First-principles data

With hybrid DFT (HSE06), we obtain for NaGeH [#11] (keeping the NaSnH lattice) a calculated electronic band gap of 0.00 eV. Calculations on Cu2Au [Immm] with DFT (LDA) yield a calculated electronic band gap of 0.00 eV. Calculations on Ca4Mg4Sn3Ge [#107] with hybrid DFT (HSE06) yield a calculated electronic band gap of 0.22 eV. Calculations on cristobalite-type boron arsenate with GW (G0W0@r²SCAN) yield a calculated electronic band gap of 8.00 eV. Calculations on Na2YBiTe4 [#10] ((100)-plane biaxial strain: -2%) with DSH yield a calculated electronic band gap of 2.17 eV. Calculations on InGa3P3As [Amm2] (+0.5% uniaxial strain along [001]) with B1WC yield a calculated electronic band gap of 1.76 eV. Calculations on CsPdO6I [#149] with DFT (PBEsol) yield a calculated electronic band gap of 1.68 eV. With rev-vdW-DF2, we obtain for NbSe2H [#160] (keeping the NbS2H lattice) a calculated electronic band gap of 0.87 eV. Calculations on MgCd2WO6 [#146] (sheared by +3% between the [0001] and [11-20] axes) with evGW0@r²SCAN yield a calculated electronic band gap of 4.06 eV. With HSE06+D3(BJ), we obtain for Bi3SbS4Te2 [Cm] a calculated electronic band gap of 0.91 eV. Calculations on α-molybdenum diboride [#191] with hybrid DFT (HSE06) yield a calculated electronic band gap of 0.00 eV. Experiment gives it a band gap of 0 eV (hexagonal, metallic, no gap). Calculations on Mg2SnGeN4 [#31] with hybrid DFT (HSE06) yield a calculated electronic band gap of 2.78 eV. Calculations on MgZn3SeTe2S [#6] with hybrid DFT (HSE06) yield a calculated electronic band gap of 1.30 eV. Calculations on InGaSbP [#8] with HISS yield a calculated electronic band gap of 0.86 eV. Calculations on SiSeO [#24] with hybrid DFT (HSE06) yield a calculated electronic band gap of 3.71 eV. Calculations on RhBiS [P213] with r²SCAN+SOC yield a calculated electronic band gap of 0.44 eV. With N12-SX, we obtain for AlZr2Ti [#123] (keeping the MgZr2Ti lattice) a calculated electronic band gap of 0.00 eV. Calculations on weberite-type La3TaO7 with RS-DDH yield a calculated electronic band gap of 5.58 eV. Measurements on La3TaO7 (Cmcm) find a band gap of 4.6 eV (orthorhombic weberite). With AM05, we obtain for Hg4SSeTe2 [I-42m] a calculated electronic band gap of 0.00 eV. With DD-RSH-CAM+SOC, we obtain for SbNTe [P21/c] (+3% biaxial strain in the (001) plane) a calculated electronic band gap of 1.24 eV. With hybrid DFT (HSE06), we obtain for Li2CdSiSe2STe [#8] ((001) in-plane biaxial strain of +2.4%, no out-of-plane cell relaxation) a calculated electronic band gap of 2.30 eV. With GLLB-SC, we obtain for CdBeSe2 [Cm] (on the lattice of MgBeSe2) a calculated electronic band gap of 2.86 eV. With DD-r²SCANH, we obtain for Ag2PtF6 [#148] a calculated electronic band gap of 6.21 eV. Calculations on InAsO3 [#160] with hybrid DFT (HSE06) yield a calculated electronic band gap of 4.24 eV. With DD-RSH-CAM, we obtain for BaTiP2S8 [P-3] (+4.5% biaxial strain in the (0001) plane, other dimensions held) a calculated electronic band gap of 1.81 eV. With hybrid DFT (HSE06), we obtain for half-Heusler lithium zinc arsenide [#216] a calculated electronic band gap of 1.61 eV. In the lab, it shows a band gap of 1.51 eV. Calculations on TaAgZn2 [#99] with HSE12 yield a calculated electronic band gap of 0.00 eV. Calculations on PoTeSe4 [#10] with HSE06+D3(BJ) yield a calculated electronic band gap of 0.63 eV. With hybrid DFT (HSE06), we obtain for GaSi5 [#164] a calculated electronic band gap of 0.00 eV. Calculations on ditantalum pentoxide [#12] ((100)-plane biaxial strain: -1%) with HISS+SOC yield a calculated electronic band gap of 5.52 eV. Experiment gives unstrained Ta2O5 (phase not stated) a band gap of 4.0 eV. With hybrid DFT (HSE06), we obtain for TiTaGe2As2 [#99] a calculated electronic band gap of 0.00 eV. Calculations on titanium(IV) selenide [#14] with r²SCANh (remark: doubtful) yield a calculated electronic band gap of 0.55 eV. Experimentally, TiSe2 (1T, normal state (1x1x1), P-3m1) has a band gap of 0.07 eV (300 K, earlier equilibrium experiments).